intermetallic TaIrRhZn in I-4m2, no. 119, neutral antisite Ta on the Zn sublattice, 32-atom host supercell
functional: BEEF-vdW
mean density of states in a window of roughly ±0.4 eV centred on E_F: 0.403 states/eV per atom

Ge4Bi3InTe10 in Pm, no. 6, neutral Bi vacancy (site 3 of 3), 36-atom host supercell
functional: r2SCAN
mean density of states in a window of roughly ±0.4 eV centred on E_F: 0.315 states/eV per atom

Mn3Si4 (manganese silicide) in I4/mmm, no. 139, In replacing Si (next to 8 Mn and 6 Si), site fraction 1/20
functional: GAM
mean density of states in a window of roughly ±0.4 eV centred on E_F: 0.500 states/eV per atom
spin polarization ratio near the Fermi energy: -30.02 %
net μ_spin per cell: 5.154 μ_B
maximum site-projected spin moment: 1.428 μ_B

dizirconium silicide (Zr2Si) in P31m, no. 157, Ga replacing Si (site 1 of 2), site fraction 1/9
functional: LDA
mean density of states in a window of roughly ±0.4 eV centred on E_F: 0.887 states/eV per atom

Ti2TaB6 (titanium tantalum boride) in P-31m, no. 162, neutral Ta vacancy, 54-atom host supercell
functional: r2SCAN+SOC
mean density of states in a window of roughly ±0.4 eV centred on E_F: 0.162 states/eV per atom

ordered Sn0.4Ge0.2Si0.4 in C2/m, no. 12, Al replacing Ge, site fraction 1/6
functional: PBEsol
mean density of states in a window of roughly ±0.4 eV centred on E_F: 0.156 states/eV per atom

intermetallic In5Sn3 in P4/mmm, no. 123, Ag replacing In (site 1 of 3), site fraction 1/20
functional: GAM
remark: doubtful
mean density of states in a window of roughly ±0.4 eV centred on E_F: 0.471 states/eV per atom

In3Cu2Co2Sb3 (indium copper cobalt antimonide) in P3m1, no. 156, Ga replacing Co (next to 1 Cu, 1 In and 6 Sb), site fraction 1/6
functional: r2SCAN
mean density of states in a window of roughly ±0.4 eV centred on E_F: 0.456 states/eV per atom

Ca5Si2Bi in Fmmm, no. 69, neutral Ca self-interstitial, 32-atom host supercell
functional: LDA
remark: doubtful: the average over energy may be far from the value at the Fermi level itself, and can even change the other way
mean density of states in a window of roughly ±0.4 eV centred on E_F: 0.460 states/eV per atom

Zr3AlC2 MAX phase in P63/mmc
functional: r2SCAN+SOC
mean density of states in a window of roughly ±0.4 eV centred on E_F: 0.271 states/eV per atom

Ba3Nb2TiO9 (barium niobium titanium oxide) in P-3m1, no. 164, neutral Ba vacancy (site 1 of 2), 30-atom host supercell
functional: HSE06
mean density of states in a window of roughly ±0.4 eV centred on E_F: 0.161 states/eV per atom

Hf4NbC5 (hafnium niobium carbide) in C2/m, no. 12, neutral Hf vacancy (site 2 of 2), 30-atom host supercell
functional: r2SCAN
mean density of states in a window of roughly ±0.4 eV centred on E_F: 0.220 states/eV per atom

intermetallic HfPdZn2 in F-43m, no. 216, neutral Zn vacancy (next to 4 Pd and 4 Zn), 32-atom host supercell
functional: HSE06
mean density of states in a window of roughly ±0.4 eV centred on E_F: 0.332 states/eV per atom

Hf3NbS8 in P-3m1, P substituting for S (site 3 of 4), 1 in 24
functional: r2SCAN+D3(BJ)
mean density of states in a window of roughly ±0.4 eV centred on E_F: 0.320 states/eV per atom

intermetallic LaMn12 in I4/mmm, no. 139, Mo replacing Mn (14-fold site), with 4.17% molybdenum
functional: PBEsol
remark: doubtful
mean density of states in a window of roughly ±0.4 eV centred on E_F: 1.336 states/eV per atom
spin polarization ratio near the Fermi energy: -2.89 %
net μ_spin per cell: 6.149 μ_B
maximum site-projected spin moment: 1.373 μ_B

intermetallic Hf2Pt9Zn in P4/mmm, no. 123
functional: r2SCAN
mean density of states in a window of roughly ±0.4 eV centred on E_F: 0.500 states/eV per atom

PtSi2 (platinum silicide) in Pnnm, no. 58, Ga replacing Si, site fraction 1/16
functional: HSE06
mean density of states in a window of roughly ±0.4 eV centred on E_F: 0.263 states/eV per atom

intermetallic Ni2AgIn in P-6m2, no. 187
functional: LDA
mean density of states in a window of roughly ±0.4 eV centred on E_F: 0.985 states/eV per atom

intermetallic Sc3HfZn4 in P4/mmm, no. 123
functional: r2SCAN
mean density of states in a window of roughly ±0.4 eV centred on E_F: 0.697 states/eV per atom

YCu4 in Fmmm, Sc substituting for Y, 1 in 6
functional: HISS
mean density of states in a window of roughly ±0.4 eV centred on E_F: 0.353 states/eV per atom

Sr2Ag3In6 in P31m, neutral In vacancy (10-fold site), 33-atom cell
functional: r2SCAN
mean density of states in a window of roughly ±0.4 eV centred on E_F: 0.433 states/eV per atom

intermetallic TiTa4 in R-3m, no. 166, Hf replacing Ti, site fraction 1/7
functional: r2SCAN
mean density of states in a window of roughly ±0.4 eV centred on E_F: 1.412 states/eV per atom

Ta3Ti2V2C7 (tantalum titanium vanadium carbide) in R-3m, no. 166, Ge replacing C (next to 3 Ta and 3 Ti), with 4.76% germanium
functional: HSE06
mean density of states in a window of roughly ±0.4 eV centred on E_F: 0.267 states/eV per atom

Sr4Fe4O11 in Cmmm
functional: r2SCAN
remark: not the ground state
mean density of states in a window of roughly ±0.4 eV centred on E_F: 0.185 states/eV per atom
spin polarization ratio near the Fermi energy: -41.30 %
maximum site-projected spin moment: 3.743 μ_B
lab value: ordered moment = 3.55 μB (for Fe, the largest, as the other Fe site stays paramagnetic)